trigonal ordered W0.5Mo0.5Se2 [No. 164] was studied in PBE+D3(BJ), where its ΔHf equals -0.62 eV atom⁻¹.
Within r2SCAN, cubic Cu3P4Sb2 [No. 215] is found to have a DOS within ~0.2 eV of EF of 0.515 states/eV per atom.
Within PBEsol, α-elemental magnesium (under biaxial strain of -3.6% in the (11-20) plane) is found to have a lowest zone-center optical phonon frequency (negative if imaginary) of 125.2 cm^-1.
Within PBEsol, tetragonal barium yttrium niobate [No. 123] is found to have a ΔHf of -3.14 eV atom⁻¹.
Within PBE, Mn3GaN [Pm-3m] (spins alternating (111) planes) is found to have a total magnetic moment per atom of 0.00 μ_B/atom.
CsCl-type caesium fluoride was studied in PBE+D3(BJ), where its cell volume per atom equals 24.5 Å³/atom. Measurements on CsF (Fm-3m) find a volume of 27.11 Å³/atom (diffraction).
Within PBE+D3(BJ), monoclinic hafnium trisulphide [No. 11] (+4.5% biaxial strain in (001), no Poisson relaxation) is found to have an E_strain of 35.92 meV/atom and a half-trace of the in-plane stress tensor (compression negative) of 5.979 GPa.
Within r2SCAN+rVV10, ZrVN2 [P-6m2] is found to have a ΔHf of -1.49 eV atom⁻¹.
Y2GaN3 [P-3m1] (at 10 GPa) was studied in PBEsol, where its bulk modulus K equals 222 GPa.
L12 Ni3Pt was studied in r2SCAN, where its elastic tensor component C44 equals 110.3 GPa, its largest atomic spin magnetic moment equals 0.899 μ_B, its νH equals 0.317, its longitudinal acoustic velocity (polycrystalline average) equals 5.188 km s⁻¹, its S-wave velocity of the polycrystalline material equals 2.687 km s⁻¹ and its ΘD (elastic) equals 392.3 K.
Within PBEsol, monoclinic tricadmium tellurate [No. 14] (under biaxial strain of +3% in the (010) plane) is found to have a cell parameter a of 5.682 angstrom, a b of 5.514 angstrom, a lattice parameter c of 10.06 angstrom, a crystallographic density Dx of 7.152 g cm⁻³, a mean distance to the closest neighbouring atom of 2.036 angstrom and a d_min(O–first shell) of 1.952 angstrom. Experiment gives Cd3TeO6 (P21/c) a = 5.499, b = 5.639 Å (X-ray diffraction, on the paper's own axes).
Within PBEsol, orthorhombic Cd2O3Zn [No. 71] (remark: doubtful) is found to have a DOS within ~0.2 eV of EF of 0.030 states/eV per atom.